Computed values

Crystal	Space group	Case	Functional	Remark	Result	measured
Ru4IrCo	P3m1	-2.4% uniaxial strain along [11-20]	PET-OMat-S (machine-learned potential)	-	volume 13.3 Å³/atom	-
Ti$_2$CuAl	Pmmm	-	PET-OMat-S (machine-learned potential)	without LO-TO splitting	top optical phonon 329 cm-1	-
tin diselenide (SnSe$_2$)	R$\bar{3}$m	+2% uniaxial strain parallel to [11$\bar{2}$0]	LDA	-	computed band gap 0.18 eV	unstrained SnSe2 (P-3m1): band gap = 1.2 eV (300 K, optical absorption)
Rh3NiAl6	Amm2	-	BEEF-vdW	-	computed band gap 0.00 eV	-
Pt$_5$Sn$_2$	P4/mmm	-	mBEEF	-	energy of formation -0.43 eV/atom	-
Tl$_2$CdGeO$_4$	I$\bar{4}$	-	PBEsol	doubtful	mean electron mass 0.74 m_e	-
Zr$_3$As$_4$	I$\bar{4}$3d	-	HSE06	doubtful: it includes the strain energy of another functional's geometry	energy of formation -1.10 eV/atom	-
CsNa$_2$VSe$_4$	I$\bar{4}$2m	-	HSE06	-	mean electron mass 1.04 m_e	-
YHfSb	P4/nmm	-	WC	-	computed band gap 0.00 eV	-
Mg5Pd4Pt	P4/mmm	-	PBEsol	-	volume 15.5 Å³/atom	-
BaAgN	C2/c	-	PBE0	-	computed band gap 1.83 eV	-
C4H4N6S2	C2/c	-	rVV10	-	lowest optical phonon at the zone centre (negative if imaginary) 52.74 cm⁻¹	-
tin monosulfide (SnS)	Pmn2$_1$	-	PET-OMat-S (machine-learned potential)	doubtful: it includes the strain energy of another functional's geometry	energy of formation -0.43 eV/atom	SnS (Pnma): formation enthalpy = -100 kJ/mol (298 K)
Ni$_2$CoCuIn$_8$	P422	-	PET-OMat-S (machine-learned potential)	without LO-TO splitting	top optical phonon 186 cm-1	-
CrBrI$_2$	Cmcm	-	r2SCAN+rVV10	not the ground state	net moment 0.75 μB/atom	-
La$_2$Rh$_2$PdSn$_3$	Amm2	biaxially strained by -1% in the (001) plane	SevenNet-l3i5 (machine-learned potential)	-	volume 23.7 Å³/atom	-
Ir3Ru4	Imm2	-	PBEsol+DMFT	-	computed band gap 0.00 eV	-
N3Cl	Cmc21	-	r2SCAN+D3(BJ)	doubtful	hole mass (harmonic mean over directions) 7.057 m_e	-
Ga5Al2As5Sb2	R3m	-	PET-OMAD-S+D3(BJ) (machine-learned potential)	-	shear modulus (Hill average) 34.09 GPa; Young's modulus (Hill average) 86.78 GPa; elastic constant C11 113.0 GPa; elastic constant C12 39.40 GPa; elastic constant C13 34.80 GPa; elastic constant C33 129.2 GPa	-
Ru$_2$As$_3$P	Pm	biaxially strained by +2.4% in the (001) plane	PBEsol	-	volume 16.6 Å³/atom	-
CoNi8	I4/mmm	-	AM05	-	net moment 0.74 μB/atom	-
Cs$_2$ScBr$_5$	P4/mmm	-	PBEsol	-	elastic constant C33 44.86 GPa; elastic constant C44 4.85 GPa; Poisson's ratio (Hill average) 0.266; longitudinal speed of sound in a polycrystal 2.260 km/s; transverse speed of sound in a polycrystal 1.275 km/s; elastic Debye temperature 124.6 K	-
HoSb$_2$O$_4$Cl	P4/mmm	-	SevenNet-0 (machine-learned potential)	-	lowest optical phonon at the zone centre (negative if imaginary) 64.12 cm⁻¹	-
gurimite (barium orthovanadate)	-	biaxially strained by -1% in the (0001) plane	HSE06	-	computed band gap 5.48 eV	unstrained Ba3V2O8 (R-3m): band gap = 3.8 eV (powder, diffuse reflectance)
Pb2MgSe3	Immm	+1% biaxial strain in the (001) plane	PBEsol	-	volume 26.1 Å³/atom	-
Fe$_6$IrPdAl$_8$	I4/mmm	-	PET-OMat-S (machine-learned potential)	-	volume 12.4 Å³/atom	-
AlInGa2PSb3	P1, #1	50% unlike-species pairs, P1 ordering	PET-MAD-S 1.6 (machine-learned potential)	-	energy relative to the Pm order -1.871 meV/atom	-
Mn$_4$Co$_2$GaSi	P$\bar{4}$m2	biaxially strained by +2.4% in the (001) plane	r²SCAN	doubtful: the run may have ended in a false, metastable or unconverged electronic or spin state	net moment 1.74 μB/atom	-
Sb$_2$CuTe$_4$	P3m1	in the unit cell of Sb$_2$AgTe$_4$	LDA	-	density of states within about 0.2 eV of the Fermi level 0.469 states/eV per atom	-
BN	Fmm2	-	N12-SX	-	computed band gap 4.76 eV	BN (hexagonal, P63/mmc): band gap = 6.4 eV (approximate)
Ag$_5$Se$_2$Cl	C2/m	biaxially strained by +2.4% in the (001) plane	PBEsol	doubtful: it relaxed to a cell whose proportions differ from the given one's by over 8%	mean electron mass 0.21 m_e	-
USiS	P4/nmm	+2.4% biaxial strain in the (001) plane	HISS	-	computed band gap 0.00 eV	-